Computed values

With LDA, we obtain for Sn substituting for In in Li2InGaS4 (I-4) (1 in 4) (remark: doubtful: it includes the strain energy of another functional's geometry) a substitution energy of 1.40 eV. Calculations on a (110) film of intermetallic CaNbRh$_{2}$ (slab thickness of about 9 Å, indexed in the ordered cell, Ca atoms nearest the surface replaced with Sr) with LDA yield a D(E) averaged from about 0.2 eV below to about 0.2 eV above E$_{F}$ of 0.810 states/eV per atom. Calculations on a neutral F vacancy (site 5 of 5) in Pd2F5 (P-1) (28-atom cell) with r²SCAN yield a D(E) averaged from about 0.4 eV below to about 0.4 eV above E$_{F}$ of 0.452 states/eV per atom. With OFR2, we obtain for O$_{i}^{0}$ in intermetallic V$_{3}$Pd$_{2}$ (I4/mmm, No. 139) (vs. pure elements, 25 atoms/cell) (remark: doubtful: it includes the strain energy of another functional's geometry) an E$_{f}$ of -0.68 eV. Calculations on rubidium selenide (RbSe) (P$\bar{6}$2m, No. 189) with HSE yield a cell volume per atom of 39.9 Å³/atom. With HSE, we obtain for the (100) surface plane of gallium aluminum antimonide (Ga$_{4}$AlSb$_{5}$) (I$\bar{4}$m2, No. 119) (6.5 Å thick film) an ionization energy of 5.03 eV. With PET-OMAD-S (machine-learned potential), we obtain for the (001) surface plane of vanadium tungsten silicide (VW$_{2}$Si$_{6}$) (C222, No. 21) (6.4 Å thick film) a surface energy σ of 2.12 J/m². With optB86b-vdW, we obtain for Sn$_{Ta}$ in zinc tantalum oxide (Zn$_{3}$Ta$_{2}$O$_{8}$) (C2/c, No. 15) (substitution level 1/4) a M$_{tot}$ per cell of 0.999 Bohr magnetons and a largest atomic spin magnetic moment of 0.220 Bohr magnetons. With GGA-PBEsol, we obtain for intermetallic CoPtNi$_{2}$Al$_{4}$(110) surface (P4mm, No. 99) (10.2 Å thick film) a calculated band gap of 0.00 eV. With HSE, we obtain for Zn$_{Sn}$ (site 3 of 3) in intermetallic Mg$_{6}$Sn$_{5}$Bi (C2/m, No. 12) (substitution level 1/10) a substitution energy of 0.10 eV. With HSE06+D3, we obtain for a sheet of Sn$_{5}$S$_{6}$Se$_{4}$ (C2/m, No. 12) (1-layer) a calculated E$_{g}$^dir of 1.877 eV. As measured, bulk SnS1.2Se0.8 (alloy, P-3m1) has an optical gap of 1.71 eV (300 K, piezoreflectance). With GGA-PBEsol, we obtain for Va$_{O}^{0}$ (site 1 of 4) in zirconium vanadium oxide (ZrVO$_{4}$) (C2/m, No. 12) (36-atom host supercell) a M$_{tot}$ per cell of 8 Bohr magnetons and a largest atomic spin magnetic moment of 1.065 Bohr magnetons. With HSE, we obtain for CsScGeBr$_{6}$(11$\bar{2}$0) surface (P312, No. 149) (7.0 Å thick film) an E$_{vac}$ − E$_{CBM}$ of 3.05 eV. With GW (G0W0 from HSE06), we obtain for Bi substituting for Sb in Zn2Si2As3Sb (C2) (1 in 4) a calculated maximum gap around the Fermi energy of 1.287 eV and a calculated energy separation between the highest filled and lowest empty states of 1.287 eV. With r²SCAN, we obtain for AgHg2BSe4 (I-4) a cell parameter a of 5.808 angstrom, a unit-cell edge length c of 11.45 angstrom, a crystal density of 7.186 g/cc, an avg. NN distance r$_{NN}$ of 2.303 angstrom and a shortest interatomic distance of 2.079 angstrom. Calculations on In$_{Sn}$ (site 2 of 3) in intermetallic ZrMn$_{6}$Sn$_{6}$ (P6/mmm, No. 191) (substitution level 1/18) with r²SCAN (remark: doubtful) yield a substitution energy of -0.11 eV. With GGA-PBEsol, we obtain for Va$_{Cd}^{0}$ in hexagonal CsCdBr$_{3}$ (30-atom host supercell) (remark: doubtful: the moment doesn't fit the electron count, so bands are partly filled on this k-mesh) a M$_{tot}$ per cell of 0.751 Bohr magnetons and a largest atomic spin magnetic moment of 0.063 Bohr magnetons. With GGA-PBEsol, we obtain for Va$_{In}^{0}$ (site 2 of 3) in intermetallic Sc$_{2}$RhIn$_{8}$ (P4/mmm, No. 123) (33-atom host supercell) a D(E) averaged from about 0.4 eV below to about 0.4 eV above E$_{F}$ of 0.414 states/eV per atom. Calculations on intermetallic Mg$_{2}$RuSn (P6$_{3}$/mmc, No. 194) with r²SCAN (remark: doubtful: the average over energy may be far from the value at the Fermi level itself, and can even change the other way) yield a D(E) averaged from about 0.4 eV below to about 0.4 eV above E$_{F}$ of 0.575 states/eV per atom. Calculations on Ca$_{Mg}$ in magnesium rhodium antimonide (MgRhSb) (F$\bar{4}$3m, No. 216) (substitution level 1/8) with AM05 (remark: doubtful: it includes the strain energy of another functional's geometry) yield a substitution energy of -0.15 eV. With SCAN+rVV10, we obtain for I$_{Se}$ (site 1 of 5) in Nb$_{2}$W$_{2}$S$_{3}$Se$_{5}$ (Pm, No. 6) (substitution level 1/10) a D(E) averaged from about 0.4 eV below to about 0.4 eV above E$_{F}$ of 0.353 states/eV per atom. With HSE, we obtain for LiAgAl$_{2}$Sn$_{2}$Se$_{8}$ (Imm2, No. 44) a calculated band gap of 0.81 eV. Calculations on Nb$_{Pa}$ in protactinium oxide (PaO$_{2}$) (Fm$\bar{3}$m, No. 225) (substitution level 1/8) with GGA-PBEsol yield a substitution energy of 4.31 eV. With PET-MAD-S 1.6 (machine-learned potential), we obtain for intermetallic TaRu$_{3}$Al$_{2}$ (P4/mmm, No. 123) a lowest zone-center optical phonon frequency (negative if imaginary) of 100.4 cm⁻¹.